{"formula": "W2S3Se", "sg": "No. 8", "case": "sheet, 1 ML", "xc": "PBE+D3(BJ)", "ionization potential [eV]": 5.47}
{"formula": "Cd2SSe", "sg": "No. 160", "case": "(11-20) slab, thickness t = 4.3 Å", "xc": "WC", "ionization potential [eV]": 5.92}
{"formula": "3R-MoS2", "sg": "R3m", "case": "sheet, 1 layer", "xc": "PBE", "ionization potential [eV]": 5.85, "observed": "MoS2 (2H monolayer, P63/mmc): ionisation energy 6.02 eV (monolayer, UPS)"}
{"formula": "BiSbTe3", "sg": "No. 12", "case": "sheet, 2-layer", "xc": "LDA", "ionization potential [eV]": 5.17}
{"formula": "Hf3Se5Te", "case": "sheet", "xc": "PBE", "ionization potential [eV]": 5.11}
{"formula": "tantalum pentoxide", "sg": "No. 59", "case": "(010) slab, thickness t = 6.6 Å", "xc": "PBE", "ionization potential [eV]": 5.61}
{"formula": "pyrite-type osmium diselenide", "case": "(001) slab, thickness t = 11.9 Å", "xc": "r2SCAN", "ionization potential [eV]": 4.95}
{"formula": "MoW2S5Se", "case": "sheet", "xc": "HSE06@PBE", "remark": "doubtful", "ionization potential [eV]": 5.97}